{"formula": "LiSnBr3", "sg": "P21/m, monoclinic", "xc": "LDA", "calculated Eg^dir [eV]": 2.581}
{"formula": "Li5CuO4", "sg": "C2/m, monoclinic", "xc": "TASK", "calculated Eg^dir [eV]": 1.727}
{"formula": "AlBN2", "sg": "Pm", "case": "+0.75% biaxial strain in the (100) plane", "xc": "HSEsol", "calculated Eg^dir [eV]": 4.457}
{"formula": "YInS2", "sg": "R-3m, rhombohedral", "case": "lattice parameters set to ScInS2 values", "xc": "WC", "remark": "doubtful: the gap is so narrow that the bands may be crossed or inverted", "calculated Eg^dir [eV]": 0.811}
{"formula": "rhombohedral BaTiO3", "sg": "R3m", "experimental value": "BaTiO3 (P4mm): smallest direct gap = 3.05 eV (298 K, optical absorption)", "xc": "DD-PBE0", "calculated Eg^dir [eV]": 4.112}
{"formula": "Li2LaAlO4", "sg": "I-42m, tetragonal", "case": "(110)-plane biaxial strain: +2.4%", "xc": "LDA", "calculated Eg^dir [eV]": 4.764}
{"formula": "indium(III) nitride (InN)", "case": "strained +1.5% in shear between [1-100] and [0001]", "experimental value": "unstrained InN (P63mc): band gap = 0.7 eV (300 K, direct)", "xc": "HSE12s", "calculated Eg^dir [eV]": 0.797}
{"formula": "In2LuAlS6", "sg": "R3, rhombohedral", "xc": "HSE06", "calculated Eg^dir [eV]": 2.562}
{"formula": "LuScB2O6", "sg": "R-3, rhombohedral", "case": "-1% uniaxial deformation along [0001]", "xc": "HSE06", "calculated Eg^dir [eV]": 6.604, "strain energy [meV per atom]": 0.476, "applied uniaxial stress (σ > 0 for tension) [GPa]": -1.422}
{"formula": "AlSiTe", "sg": "R-3m", "case": "+4.5% shear strain between [1-100] and [0001]", "xc": "HLE17", "calculated Eg^dir [eV]": 1.704}
{"formula": "HfSiGe2O8", "sg": "Cmm2, orthorhombic", "xc": "PBEsol", "calculated Eg^dir [eV]": 2.245}
{"formula": "Mg4CdZnO6", "sg": "P-3m1, trigonal", "case": "-0.8% uniaxial deformation along [0001]", "xc": "HSE06", "calculated Eg^dir [eV]": 3.929}
{"formula": "α-lithia", "case": "-0.5% uniaxial deformation along [001]", "xc": "PBEsol", "calculated Eg^dir [eV]": 5.348}
{"formula": "Ba3SSe2", "sg": "C2/c", "xc": "HSE06", "calculated Eg^dir [eV]": 3.033}
{"formula": "GaAl2B2N5", "sg": "Imm2, orthorhombic", "case": "2 GPa", "xc": "HSE06", "calculated Eg^dir [eV]": 4.156}
{"formula": "calcium hafnate (CaHfO3)", "sg": "R-3, rhombohedral", "xc": "GLLB-SC", "calculated Eg^dir [eV]": 8.640}
{"formula": "wurtzite CdS", "sg": "P63mc", "case": "+1.5% biaxial strain in the (11-20) plane", "experimental value": "unstrained CdS (wurtzite, P63mc): band gap = 2.42 eV (at Γ)", "xc": "HSE06", "calculated Eg^dir [eV]": 2.022}
{"formula": "MgZn3S2Te2", "sg": "R3m, rhombohedral", "xc": "PBEsol", "calculated Eg^dir [eV]": 0.471}
{"formula": "AlB3P4", "sg": "Cm", "case": "-0.8% biaxial strain in the (010) plane", "xc": "GFN1-xTB (tight binding)", "calculated Eg^dir [eV]": 0.717}
{"formula": "magnesium peroxide (MgO2)", "sg": "Pa-3, cubic", "case": "(001)-plane biaxial strain: -1%", "experimental value": "MgO2 (Pa-3): optical gap = 4.41 eV (nanostructure, UV-Vis absorption)", "xc": "GLLB-SC", "calculated Eg^dir [eV]": 6.864}
{"formula": "Zn2CdHgS3Se", "sg": "Amm2, orthorhombic", "case": "(100)-plane biaxial strain: +0.75%", "xc": "PBEsol", "calculated Eg^dir [eV]": 0.460}
{"formula": "Al8P4As3Sb", "sg": "P3m1, trigonal", "case": "-1.5% uniaxial deformation along [11-20]", "xc": "r2SCANh", "calculated Eg^dir [eV]": 1.343}
{"formula": "BAl4As4Sb", "sg": "I-4m2, tetragonal", "case": "strained +1.5% in shear between [100] and [001]", "xc": "DD-PBE0", "calculated Eg^dir [eV]": 0.946}
{"formula": "BaSrAgBi", "sg": "F-43m, cubic", "xc": "HISS", "calculated Eg^dir [eV]": 0.651}